Simulation summary

When ilmenite-type zinc metagermanate is calculated with r²SCAN, the theoretical direct band gap is 3.36 eV.

We ran r²SCAN+rVV10 on molybdenum trisulfide (No. 164) and found that its ρ_calc is 4.29 g/cc, its energy above the convex hull of competing phases is 264 meV atom⁻¹, its cohesion energy is 4.29 eV atom⁻¹ and its D(EF) is 0.17 per eV per atom.

When NbMn3Ir5 (R3) is calculated with r²SCAN, the ρ_calc is 15.57 g/cc, the energy above the convex hull of competing phases is 219 meV atom⁻¹, the cohesion energy is 6.08 eV atom⁻¹ and the D(EF) is 0.79 per eV per atom.

We ran r²SCAN+U on V2Sr2O5 (No. 62) and found that its average volume per atom is 13.7 Å³ per atom.

We ran r²SCAN on Ru2Nd4O9 (No. 81) and found that its bulk modulus K is 128 GPa.

When Ir2Si3S3 (No. 148) is calculated with r²SCAN, the modulus of elasticity in shear is 94 GPa and the modulus of elasticity is 232 GPa.

We ran r²SCAN on Sc4Pt7Ge6 (Im-3m) and found that its modulus of elasticity in shear is 56 GPa and its modulus of elasticity is 151 GPa.

We ran PBEsol+DMFT at 600 K with a fixed double counting, paramagnetic on Ru7Mo (No. 187) and found that its paramagnetic DMFT band gap is 0.0 eV, its effective mass enhancement from dynamical mean-field theory is 1.15, its DMFT electronic specific heat coefficient per formula unit is 17.0 mJ/(mol K²), its maximum root-mean-square z component of the instantaneous local moment in DMFT is 1.77 μB and its largest persistent on-site moment along one axis in the paramagnetic DMFT solution is 0.09 μB.

When VOSe (No. 11) is calculated with r²SCAN+rVV10, the average volume per atom is 15.0 Å³ per atom.

We ran r²SCAN on NaTcO5As (No. 33) and found that its modulus of elasticity in shear is 45 GPa and its modulus of elasticity is 108 GPa.

We ran r²SCAN on Ni9VTi2 (No. 187) (remark: the magnetic order is undecided) and found that its largest atomic magnetic moment is 1.10 μB, its spontaneous magnetization is 0.09 T, its abs((N_↑ − N_↓)/(N_↑ + N_↓)) at EF is 63 % and its ferromagnetic stabilization energy relative to the lowest competing magnetic order is 1 meV per magnetic atom.

We ran r²SCAN+rVV10 on RuGa2OS2 (No. 57) and found that its magnetization M is 0.00 μ_B/atom.

We ran HSE06 on IrGdSi (No. 198) and found that its theoretical band gap is 0.00 eV.

We ran r²SCAN on Ba3B2 (No. 139) and found that its largest atomic magnetic moment is 0.11 μB, its spontaneous magnetization is 0.00 T, its abs((N_↑ − N_↓)/(N_↑ + N_↓)) at EF is 0.00 % and its ferromagnetic stabilization energy relative to the lowest competing magnetic order is -19 meV per magnetic atom.

We ran r²SCAN on TiCaN2 (No. 129) and found that its average volume per atom is 13.4 Å³ per atom. Experimentally, TiCaN2 (Pmmn) has a volume of 13.41 Å³/atom (293 K, diffraction).

When BaIn2RuO6 (R3) is calculated with r²SCAN, the average volume per atom is 13.2 Å³ per atom.

We ran r²SCAN+rVV10 on zirconyl carbonate (No. 61) and found that its formation enthalpy is -2.59 eV atom⁻¹.

We ran r²SCAN0 on LiCaNdF6 (P3) (remark: 4f levels left out) and found that its theoretical band gap is 11.65 eV.

When carbon dioxide (No. 122) (compare: structure) is calculated with PBEsol, the volume calculated with the PBEsol functional is 7.59 Å³ per atom and the E_form at the PBEsol level is -1.028 eV atom⁻¹. In experiments on CO2 (Pa-3), the volume is 14.82 Å³/atom (150 K, diffraction).

We ran r²SCAN on Mo4O5 (No. 141) and found that its formation enthalpy is -1.71 eV atom⁻¹.

We ran r²SCAN on the (010) surface of NiAg2F4 (No. 55) and found that its E_surf is 0.45 J/m².

We ran r²SCAN+rVV10 on the (11-22) surface of Fr2Te (No. 194) (remark: perhaps lowered by a distortion) and found that its E_surf is 0.26 J/m².

We ran r²SCAN on cubic SRO and found that its formation enthalpy is -2.02 eV atom⁻¹.

When AlFe4Nb2Ti (No. 123) is calculated with PBEsol (remark: the magnetic order is undecided), the magnetization M is 0.00 μ_B/atom.

We ran the RPA on the rivals' mixture (on r²SCAN's orbitals) on Re5Os4B (P-6m2) and found that its energy above the mixture of competing phases (RPA) is 54 meV atom⁻¹.

When 2H-tungsten ditelluride (ISPIN = 1) is calculated with r²SCAN+rVV10, the formation enthalpy is -0.08 eV atom⁻¹. Experimentally, WTe2 (Pmn21) has a formation enthalpy of -38 kJ/mol (single crystal, 298.15 K, fluorine combustion calorimetry).

When V2Mn3Ga (P-3m1) is calculated with r²SCAN, the magnetization M is 0.72 μ_B/atom.

We ran r²SCAN on Ba2Sr2BeO5 (P21/m) and found that its ρ_calc is 5.15 g/cc, its energy above the convex hull of competing phases is 90 meV atom⁻¹ and its cohesion energy is 5.39 eV atom⁻¹.

When Ti2NbAl2 (Pmn21) is calculated with r²SCAN, the formation enthalpy is -0.38 eV atom⁻¹.

We ran PBEsol on NaSc2Ti2VN6 (P-3m1) and found that its ρ_calc is 4.64 g/cc, its energy above the convex hull of competing phases is 27 meV atom⁻¹ and its D(EF) is 0.12 per eV per atom.

When rubidium ferrite (No. 46) is calculated with r²SCAN+U, the largest atomic magnetic moment is 3.67 μB, the spontaneous magnetization is 0.00 T and the ferromagnetic stabilization energy relative to the lowest competing magnetic order is -338.2 meV per magnetic atom. Experimentally, RbFeO2 (Pbca) has an ordered moment of 3.925 μB (for Fe, neutron powder diffraction).

We ran r²SCAN+U on Fe3YSr2O8 (No. 123) and found that its formation enthalpy is -2.58 eV atom⁻¹.